Computed values

Within r²SCAN+rVV10, O6SnSr2Zr in C2/m, no. 12 is found to have a mean electron mass of 0.50 m_e. Within CHGNet 0.3.0 (machine-learned potential), Al2AsSb in R3m, no. 160 ((11-20) plane strained biaxially by +1%) (remark: without LO-TO splitting) is found to have a top optical phonon of 271 cm-1. Within DFT (PBEsol), rock-salt SSr is found to have a volume of 26.7 Å³/atom. As measured, it has a volume of 27.26 Å³/atom (diffraction). Within HSE06@PBE, B3N2P in Imm2 is found to have a calculated band gap of 1.66 eV. Within DFT (PBE), Fe2W Laves phase (remark: doubtful: it includes the strain energy of another functional's geometry) is found to have an energy of formation of 0.00 eV/atom. KLiSe in P4/nmm, no. 129 (uniaxial [100] strain of -0.8%) was studied in PBE+D4, where its volume equals 24.0 Å³/atom. When unstrained KLiSe (P4/nmm) is measured, the volume is 24.62 Å³/atom (diffraction). Ba3O9Ti2Zr in Pmm2, no. 25 ((001) plane strained biaxially by +2.4%) was studied in DFT (r2SCAN), where its volume equals 14.1 Å³/atom. BrClFe in P4/nmm, no. 129 was studied in DFT (PBE), where its energy of formation equals -0.21 eV/atom. PbVCSn in Pmm2 was studied in DFT (LDA), where its volume equals 20.6 Å³/atom. Within hybrid DFT (HSE06), an ultrathin sheet of RhS4Ta is found to have a calculated band gap of 0.89 eV. Within AM05, C4MoTa3 in Pm-3m, no. 221 is found to have a bulk modulus of 350 GPa. Within DFT (PBEsol), GeNiRuSi in Pm, no. 6 ((001) plane strained biaxially by -1%) (remark: doubtful) is found to have a density of states within about 0.2 eV of the Fermi level of 0.282 states/eV per atom. Sc2B3As5 in Fmm2 (at 0.5 GPa) was studied in rev-vdW-DF2, where its volume equals 15.8 Å³/atom. A15 IrMo3 ((001) plane strained biaxially by +2.4%) was studied in DFT (PBEsol), where its volume equals 15.6 Å³/atom. Within DFT (PBEsol), AgHfSeTe in R3m, no. 160 (pressurized to 8 GPa) is found to have a density of states within about 0.2 eV of the Fermi level of 0.518 states/eV per atom and a mean Fermi velocity of 4.930 10⁵ m/s. SiSn in P63/mmc, no. 194 was studied in DFT (PBE), where its energy of formation equals 0.40 eV/atom.